DFT results

Calculations on ordered ZnSe0.25S0.75 (P-43m) with DFT-HSE06 yield a computed direct gap Eg^dir of 2.96 eV, a crystallographic density Dx of 4.37 g/cm³ and an energy relative to the most stable decomposition products of 8 meV per atom.
With DFT-PBE, we obtain for the lanthanum cobalt carbide LaCoC2 (Amm2) a volume of 13.7 A^3/atom.
Calculations on Er(OH)2Cl (P2_1/m) with vdW-DF-cx yield a ΔEf of -2.21 eV per atom.
With DFT-r2SCAN, we obtain for Sm3CBi (Pm-3m) (spin-unpolarized) a crystallographic density Dx of 8.73 g/cm³ and a total density of states (TDOS) at EF of 0.572 per eV per atom.
With r2SCAN+rVV10, we obtain for Tl2Pt3Se2S2 (P2/m) a ΔEf of -0.43 eV per atom.
Calculations on tetragonal AgI (P4/nmm) with DFT-HSE06 yield a computed direct gap Eg^dir of 2.43 eV. Measurements on AgI (wurtzite, P63mc) find a band gap of 2.8 eV (300 K).
With DFT-r2SCAN, we obtain for the rubidium tantalum fluoride RbTaF6 (R-3) a volume of 16.2 A^3/atom.
Calculations on HfNF (P2_1/c) with r2SCANh yield a volume of 12.3 A^3/atom.
With DFT-r2SCAN, we obtain for LuIr(BO3)2 (R-3) a computed bandgap of 2.51 eV.
With DFT-PBE, we obtain for intermetallic Mg4PtAu (I4/mcm) a crystallographic density Dx of 6.73 g/cm³, a cohesive energy per atom of 2.97 eV per atom and a total density of states (TDOS) at EF of 0.41 per eV per atom.
With DFT-PBE, we obtain for Sr2CuTeO6 (I4/m) a volume of 13.1 A^3/atom. In experiments on Sr2CuTeO6 (I4/m), the volume is 12.49 Å³/atom (diffraction).
Calculations on Ge2H3Cl2 (R3) with r2SCAN+D4 yield a crystallographic density Dx of 2.58 g/cm³ and an energy relative to the most stable decomposition products of 75 meV per atom.
Calculations on the thallium chromium titanium chloride Tl2CrTiCl6 (C2) with DFT-r2SCAN yield a net magnetization of 0.00 Bohr magnetons per atom.
Calculations on ordered In0.5Al0.5N (Pmc2_1) with r2SCAN+rVV10 yield a net magnetization of 0.00 Bohr magnetons per atom.
With DFT-r2SCAN, we obtain for ThMn2SiC (Cmcm) a net magnetization of 0.00 Bohr magnetons per atom.
With DFT-r2SCAN, we obtain for LiB3 (R-3m) a crystallographic density Dx of 1.81 g/cm³, an energy relative to the most stable decomposition products of 44 meV per atom and a cohesive energy per atom of 5.27 eV per atom.